DFT results

Calculations on monoclinic Si2CO6 (C2, no. 5) (+2% uniaxial strain along [010], other dimensions held) with HSE06@PBE yield a theoretical smallest direct gap of 8.073 eV. Measurements on MgZnO2 (alloy, P63mc) find a band gap of 4.5 eV (film). Calculations on trigonal MgZnO2 (P3m1, no. 156) (+0.5% biaxial strain in the (0001) plane) with DFT (PBEsol) yield a theoretical smallest direct gap of 1.827 eV. Calculations on SnSi5C6 (Cm) (-1.2% biaxial strain in the (001) plane) with HSE06 hybrid DFT yield a theoretical smallest direct gap of 3.553 eV. Calculations on rhombohedral MgZnSn2O6 (R3, no. 146) with DFT (PBEsol) yield a theoretical smallest direct gap of 1.916 eV. When ZrO2 (tetragonal, P42/nmc) is measured, the smallest direct gap is 5.87 eV (film, nanostructure, 5 nm layers in Al2O3 nanolaminate, Al2O3 absorption subtracted, optical transmission and reflection). With B3LYP, we obtain for ZrO2 (P42/nmc) (-1.5% biaxial strain in the (110) plane) a theoretical smallest direct gap of 6.000 eV. With DFT (PBE), we obtain for Ba4SrZr5O15 (Cmmm) (+2.25% biaxial strain in the (001) plane) a theoretical smallest direct gap of 3.209 eV. Calculations on orthorhombic Pb2HfTiS6 (Pmm2, no. 25) (at 4 GPa) with DFT (PBE) yield a theoretical smallest direct gap of 0.613 eV. Calculations on rhombohedral Li2TaSbO6 (R3, no. 146) (at 12 GPa) with vdW-DF-cx yield a theoretical smallest direct gap of 3.286 eV.